Simulation summary

Within DFT-PBEsol, I replacing S (site 3 of 3) in rhombohedral Pd4Se3S5 (space group R3, No. 146) (x_I = 20%) is found to have an average DOS within approximately ±0.4 eV of the Fermi level of 0.596 states/eV per atom. NiSi (space group Pmmn) was studied in DFT-r2SCAN, where its average DOS within approximately ±0.2 eV of the Fermi level equals 0.255 states/eV per atom and its Fermi-surface average of vF equals 6.174 10⁵ m/s. A free-standing 2D crystal of trigonal In2SeS (space group P-3m1, No. 164) (2-layer slab) was studied in r²SCAN+D4, where its IP equals 6.04 eV. Within DFT-PBEsol, a neutral N self-interstitial in alpha-RbC2N3 (24-site supercell) is found to have a maximum atomic displacement in the host lattice of 0.756 Å. Within DFT-r2SCAN, the (110) surface plane of monoclinic Pb5Se4Te (space group C2/m, No. 12) (8.2 Å slab) is found to have an IP of 4.80 eV. Ba2Mg4PbSb3 (space group P-4m2) was studied in PET-OMat-S (machine-learned potential), where its volume equals 31.0 Å^3/atom. The (010) surface plane of monoclinic TaNbAl6 (space group C2/m, No. 12) (5.7 Å slab) was studied in DFT-r2SCAN, where its WF equals 4.42 eV. The (11-20) surface plane of trigonal SnGe2SeTe2 (space group P3m1, No. 156) (4.2 Å slab) was studied in MACE-MPA-0 (machine-learned potential), where its surface energy σ equals 0.18 J m-2. Within r²SCAN+rVV10, rhombohedral ScGaAl2O6 (space group R3, No. 146) (remark: doubtful: it includes the strain energy of another functional's geometry) is found to have a ΔHf of -3.20 eV per atom. Within DFT-PBEsol, Y2In (space group P63/mmc) is found to have an average DOS within approximately ±0.2 eV of the Fermi level of 1.335 states/eV per atom. The (11-20) surface plane of rhombohedral NaSbTe2 (space group R-3m, No. 166) (6.5 Å slab) was studied in PBE0@PBE, where its calculated minimum direct band gap equals 1.096 eV. In experiments on bulk NaSbTe2 (alloy, Fm-3m), the band gap is 0.47 eV. The (100) surface of NbSiAs (space group P4/nmm) (3.5 Å film) was studied in DFT-PBEsol, where its mean NN distance equals 2.505 Å, its film thickness t from the outermost nuclear positions equals 1.695 Å and its minimum distance between any two atoms equals 2.428 Å. Within DFT-PBE, the (10-10) surface plane of rhombohedral MgZnO2 (space group R-3m, No. 166) (4.4 Å slab) is found to have a surface energy σ of 1.71 J m-2. Within DFT-r2SCAN, KNaIn2Te4 (space group I422) is found to have a hole conductivity effective mass (directional harmonic mean) of 0.576 m_0 and an excess enthalpy over a mechanical mixture of I4/mcm KInTe2 and I4/mcm NaInTe2 of 5.719 meV atom⁻¹. rhombohedral K2Sn2O3 was studied in SCAN, where its volume equals 21.1 Å^3/atom. Experiment gives it a volume of 21.28 Å³/atom (diffraction). A neutral Al-site vacancy (site 5 of 6) in orthorhombic Ta2NbWAl12 (space group Pmmm, No. 47) (32-site supercell) was studied in DFT-PBE, where its average DOS within approximately ±0.4 eV of the Fermi level equals 0.237 states/eV per atom. The (100) surface plane of tetragonal In3GaTe4 (space group I-42m, No. 121) (12.4 Å slab) was studied in DFT-PBE, where its calculated minimum direct band gap equals 0.303 eV. The (11-20) surface plane of trigonal NiSi2 (space group P-3m1, No. 164) (4.3 Å slab) was studied in DFT-PBEsol, where its surface energy σ equals 1.27 J m-2. A sheet of BiSbSeTe2 (space group R3m) (1 layer) was studied in HSEsol (remark: doubtful), where its electron affinity χ equals 4.30 eV. Mg8Si3Ge (space group Pm-3m) was studied in DFT-PBE, where its volumetric mass density equals 2.255 g/cm3, its mean NN distance equals 2.758 Å, its lattice constant a equals 6.372 Å, its average nearest-neighbor distance around Ge (CN = 8) equals 2.767 Å and its average nearest-neighbor distance around Si (CN = 8) equals 2.757 Å. Within DFT-PBE, a neutral Li-site vacancy (6-fold site) in rhombohedral Li2MnV3O8 (space group R3, No. 146) (28-site supercell) is found to have an average nearest-neighbor outward relaxation at the defect site of 0.071 Å and a maximum atomic displacement in the host lattice of 0.186 Å. Within DFT (LDA), rhombohedral ZnS (space group R3m, No. 160) is found to have a lattice constant a of 3.734 Å and a length of lattice vector c of 27.55 Å. Measurements on it find a = 3.82, c = 28.08 Å (9R). The (100) surface plane of orthorhombic InGa2N3 (space group Cmc2_1, No. 36) (9.9 Å slab) was studied in PBE+D3(BJ) (remark: doubtful: it includes the strain energy of another functional's geometry), where its surface energy σ equals 1.95 J m-2. The (110) surface plane of cubic MgO (space group Fm-3m, No. 225) (13.4 Å slab) was studied in HSE06@PBE, where its calculated energy band gap equals 3.73 eV. When bulk MgO (Fm-3m) is measured, the band gap is 7.8 eV (direct). A free-standing 2D crystal of orthorhombic In2O2ClBr (space group Pmm2, No. 25) (1 ML) was studied in DFT (LDA) (remark: doubtful), where its electron affinity χ equals 4.92 eV. orthorhombic MoSSe (space group Pnma, No. 62) was studied in rVV10, where its calculated minimum direct band gap equals 1.249 eV. orthorhombic Na2AuAs (space group Cmcm, No. 63) was studied in revPBE+D3(BJ), where its volume equals 21.1 Å^3/atom. A (0001)-oriented slab of In (film thickness ~8 Å) was studied in DFT-PBEsol, where its average DOS within approximately ±0.2 eV of the Fermi level equals 0.509 states/eV per atom. The (110) surface plane of cubic NaAgO (space group F-43m, No. 216) (8.1 Å slab) was studied in HSEsol, where its calculated minimum direct band gap equals 1.053 eV. The (100) surface of PtPdSi2 (space group Pmn21) (5.3 Å film) was studied in DFT-PBE, where its mean NN distance equals 2.408 Å, its film thickness t from the outermost nuclear positions equals 3.375 Å and its minimum distance between any two atoms equals 2.391 Å. The (001) surface plane of monoclinic Ta3Ge5Si (space group C2, No. 5) (20.3 Å slab) was studied in DFT-PBE, where its mean NN distance equals 2.614 Å, its film thickness t from the outermost nuclear positions equals 18.88 Å and its minimum distance between any two atoms equals 2.531 Å. Within PET-OMat-S (machine-learned potential), a neutral Sb-on-As antisite defect (site 1 of 2) in tetragonal Ga2SbAs (space group P-4m2, No. 115) (relative to the pure elements, supercell of 24 atoms) is found to have an E_form of 0.37 eV.